compound	symmetry	system	method	volume [Å³/atom]	experiment
antiperovskite La3InO	Pm-3m	-	mBEEF	25.8	-
Ga$_{2}$NSb	Pmc2$_{1}$	uniaxial [100] strain of -1.2%	HISS	18.2	-
VRh$_{2}$Pt	P4/mmm	-	GGA-PBEsol	13.6	-
Ta4GeSn3	Cm	-	PET-OMat-S (machine-learned potential)	19.6	-
rock-salt SrSe	-	under biaxial strain of -2.4% in the (001) plane	r²SCAN+D3(BJ)	29.1	unstrained SrSe (Fm-3m): volume = 30.23 Å³/atom (diffraction)
SrZn$_{2}$P$_{2}$	P$\bar{3}$m1	P = 3 GPa	GGA-PBEsol	19.2	-
3R-CuAlO$_{2}$	-	uniaxial [11$\bar{2}$0] strain of +1.6%	GGA-PBEsol	10.0	unstrained CuAlO2 (R-3m): volume = 10.04 Å³/atom (diffraction)
ZrAuIn	F$\bar{4}$3m	-	SCAN	22.1	-